First-principles data

Hf5Co (Cmmm, orthorhombic) by MACE-MPA-0 (machine-learned potential) => volume 19.9 Å³/atom
C2H7NS (Cc, monoclinic), at p = 3 GPa by r2SCAN+D3(BJ) => volume 8.0 Å³/atom [observed: C2H7NS (Cc) at ambient pressure: volume = 9.54 Å³/atom (193 K, diffraction)]
FePdMg2N (P4/mmm, tetragonal) by PBEsol => volume 13.0 Å³/atom
Zr2GaB (R-3m) by r2SCAN => volume 17.7 Å³/atom
Ir3Ga (Fm-3m, cubic) by PET-OMat-S (machine-learned potential) => volume 14.9 Å³/atom
Li2InNiF8 (Cmmm, orthorhombic), at p = 6 GPa by r2SCAN => volume 10.3 Å³/atom
Co5Ge (Cmmm, orthorhombic) by MACE-MPA-0 (machine-learned potential) => volume 11.3 Å³/atom
Pt4Co2PdNi (Amm2) by r2SCAN => volume 13.9 Å³/atom